With HSE, we obtain for rhombohedral NiPtF6 (R-3) a maximum site-projected spin moment of 1.804 μ_B.
Calculations on trigonal nickel diselenide (NiSe2) (P-3m1) with rVV10 yield a min. optical phonon freq. at Γ (imag. as negative) of 115.9 cm-1.
Calculations on tetragonal HfIr2Cu (P4/mmm) with LDA yield a stiffness matrix element C13 of 216.2 GPa, a stiffness matrix element C33 of 372.6 GPa, a stiffness matrix element C44 of 139.7 GPa, a Voigt-Reuss-Hill Poisson ratio ν_VRH of 0.306, an aggregate compressional wave velocity V_P of 4.838 km/s and a polycrystalline transverse sound velocity of 2.558 km/s.
Calculations on monoclinic YSeO3F (P21/m) (uniaxial strain ε = +0.75% along [100]) with r²SCAN yield a min. optical phonon freq. at Γ (imag. as negative) of 49.15 cm-1, an average high-frequency dielectric constant of 2.810 and a n_avg (long-wavelength limit, mean over directions) of 1.676.
Calculations on orthorhombic Co2Ni2AsP (Imma) with GGA-PBEsol yield a formation enthalpy of -0.44 eV per atom.
Calculations on trigonal WMoSe3Te (P3m1) with PBEsol+SOC yield a calculated bandgap energy of 0.67 eV.
Calculations on hexagonal AlInO3 (P63/mmc) with HSE yield a calculated E_g^dir of 3.300 eV.
With r²SCAN, we obtain for trigonal LaScCN2O2 (P3m1) a calculated E_g^dir of 3.708 eV.
With r²SCAN+rVV10, we obtain for PtTeCl2 (P21/m) a min. optical phonon freq. at Γ (imag. as negative) of 43.15 cm-1.
With mBEEF, we obtain for SrRhAl4Si2 (P4/mmm) a density of electronic states g(E) within roughly 0.2 eV on either side of the Fermi level of 0.193 states/eV per atom.
Calculations on RbTcF6 (Fm-3m) (+2% biaxial strain in the (110) plane) with r²SCAN (remark: doubtful: the average over energy may be far from the value at the Fermi level itself, and can even change the other way) yield a density of electronic states g(E) within roughly 0.2 eV on either side of the Fermi level of 2.080 states/eV per atom.
Calculations on orthorhombic tantalum disilicide (TaSi2) (Cmcm) with r²SCAN+SOC yield a volume of 14.9 Å3/atom. In the lab, TaSi2 (P6422) shows a volume of 14.47 Å³/atom (diffraction).
Calculations on trigonal Y3PdZn2 (P-3m1) with GGA-PBEsol yield a min. optical phonon freq. at Γ (imag. as negative) of 58.74 cm-1.
With LC-ωPBE, we obtain for Zn3Se2Te (Imm2) (-1.5% biaxial strain in the (001) plane) a calculated bandgap energy of 6.70 eV.
Calculations on rhombohedral NaZnTeH (R-3m) with r²SCAN+D4 yield an ε_s of 10.7.
Calculations on Ge2NiF6 (P-3) with rVV10 (remark: doubtful: the cell may not be fully relaxed) yield a min. optical phonon freq. at Γ (imag. as negative) of -41.60 cm-1.